Computed values

compound	space group	system	experiment	method	remark	result
trigonal Mg3Ge2O5(OH)4	No. 157	-	-	derived from HSE06, and from the study of self-trapping (r2SCAN+rVV10, with the carrier's self-interaction removed), with any spin-orbit correction	-	theoretical Eg (incl. any SOC shift) − STH level depth 2.48 eV
tetragonal Cu17Au5Bi2	No. 139	-	-	r²SCAN	-	average volume per atom 14.8 Å³ per atom
tetragonal Ba4Zn2O	No. 123	-	-	r²SCAN	-	ρ 5.19 g/cm³; signed distance to the hull of all other phases (positive above) 80 meV/atom; cohesion energy 2.82 eV atom⁻¹; electronic DOS g(EF) 0.56 per eV per atom
orthorhombic Mo3IrZn	No. 65	(100) facet	-	RPBE	-	RPBE ΔE_ads(*C) 2.11 eV
CoSc3O6	R-3	-	-	HSE	-	theoretical smallest direct gap 4.54 eV
TaCo	R-3m	(01-12) surface	-	r²SCAN	-	surface energy 2.97 J m⁻²
tetragonal RbIn4As3Te2	No. 115	-	-	r²SCAN	-	average volume per atom 32.3 Å³ per atom
tetragonal Ni2Pd4Cu3In3	No. 123	-	-	r²SCAN	the magnetic order is undecided	magnetization M 0.00 μB per atom
Ba3CaF8	I4/mmm	-	-	r²SCAN	-	magnetization M 0.00 μB per atom
monoclinic LaInTi2Sb2O12	No. 13	-	-	r²SCAN	-	formation enthalpy -2.54 eV atom⁻¹
cubic PtTlSb	No. 216	-	-	r2SCAN+rVV10	-	ρ 12.28 g/cm³; signed distance to the hull of all other phases (positive above) 173 meV/atom; cohesion energy 3.92 eV atom⁻¹; electronic DOS g(EF) 0.36 per eV per atom
monoclinic Mg3Ga2SnO8	No. 10	carriers: electrons	-	HSE	-	minimum vertical separation between the two lowest conduction bands near the CBM (HSE06, up to 5 eV) 2.40 eV
Ge15P8Te4	Pm-3n	face: (1 0 0)	-	r2SCAN+rVV10, with faces that a learned potential relaxed and DFT didn't	-	E_f (5 nm NP, from slabs relaxed by MLIP, not DFT) 0.104 eV atom⁻¹
tetragonal Na2HI	No. 129	-	-	r2SCAN+rVV10	-	magnetization M 0.00 μB per atom
tetragonal BiSc2O2	No. 139	neutral O vacancy, O-rich	-	r²SCAN	-	defect formation enthalpy ΔHf 6.23 eV
cubic CsBaHO	No. 216	-	-	r²SCAN	-	stabilisation energy of the self-trapped hole relative to the delocalised hole 0.58 eV; hole polaron level depth (ε_pol − E_VBM) 3.39 eV
monoclinic Ba2PbWO6	No. 12	(10-1) facet	-	r²SCAN	-	surface energy 0.48 J m⁻²
orthorhombic ScGaGe2	No. 63	-	-	r²SCAN	-	magnetization M 0.00 μB per atom
trigonal Hf8Zr8C12F9	No. 164	-	-	r²SCAN	-	compression modulus 140 GPa
tetragonal MgInAlSnSb4	No. 82	no spin	-	r2SCAN+rVV10	-	formation enthalpy -0.20 eV atom⁻¹
cubic VTc2As	No. 225	(331) facet	-	r2SCAN+rVV10	-	work function 4.42 eV
rhombohedral zinc orthoperiodate (Zn5I2O12)	No. 146	(10-14) facet	-	r²SCAN	-	surface energy 0.78 J m⁻²
trigonal NaSc3Ga4Hf2N10	No. 156	-	-	r²SCAN	-	formation enthalpy -1.39 eV atom⁻¹
hcp titanium	-	(20-21) facet	Ti (P63/mmc): work function 4.1 eV (approximate value, photoelectric threshold)	r²SCAN	-	work function 3.89 eV
orthorhombic Fe13Ga3	No. 38	-	-	r²SCAN	-	formation enthalpy -0.08 eV atom⁻¹
orthorhombic Rb2BeSe2	No. 72	(011) facet	-	r2SCAN+rVV10	-	surface energy 0.33 J m⁻²
triclinic (H3O)8NiSn3Cl24·32H2O	No. 2	-	-	r2SCAN+rVV10	-	formation enthalpy -1.06 eV atom⁻¹
samarium pyrogermanate pyrochlore	-	(110) facet	-	r²SCAN	may be polar	surface energy 1.46 J m⁻²
MgIr2Ge	Fm-3m	-	-	r²SCAN	-	average volume per atom 14.1 Å³ per atom
hexagonal lithium niobite (LiNbO2)	No. 187	-	LiNbO2 (P63/mmc): volume 9.66 Å³/atom (diffraction)	r²SCAN	-	average volume per atom 9.6 Å³ per atom
CaPd2As2	I4/mmm	(105) surface	-	r²SCAN	-	work function 3.68 eV
scheelite-type CaMoO4	I41/a	neutral O vacancy	-	r²SCAN	-	net magnetic moment of the vacancy supercell relative to the pristine supercell 0.00 μB